Simulation summary

rVV10 predicts that NiTaSe2Te2 (P-6m2) has a density of electronic states g(E) within roughly 0.2 eV on either side of the Fermi level of 0.577 states/eV per atom.
SevenNet-0 (machine-learned potential) predicts that Mn3IrN (Pm-3m) has a volume of 11.9 Å^3/atom. In the lab, Mn3IrN (Pm-3m) shows a volume of 11.98 Å³/atom (diffraction).
CHGNet 0.3.0 (machine-learned potential) predicts that hexagonal WC (P-6m2) (on the lattice of WN) has a shear modulus (VRH average) of 88.68 GPa, an E_VRH of 245.7 GPa, a second-order elastic constant C11 of 559.5 GPa, a second-order elastic constant C12 of 325.7 GPa, a second-order elastic constant C13 of 230.4 GPa and a second-order elastic constant C33 of 528.8 GPa. In the lab, unstrained WC (P-6m2) shows a shear modulus of 270 GPa (ceramic, typical value), a Young's modulus of 708.04 GPa, a C11 of 720 GPa (single crystal), a C12 of 254 GPa (single crystal), a C13 of 267 GPa (single crystal) and a C33 of 972 GPa (single crystal).
HSE06@PBE predicts that ordered SnS1.25Se0.75 (R3m) (uniaxial strain ε = -2.25% along [1-100]) has a calculated bandgap of 1.19 eV. Experimentally, unstrained SnS1.25Se0.75 (alloy, P-3m1) has an optical gap of 1.71 eV (300 K, piezoreflectance).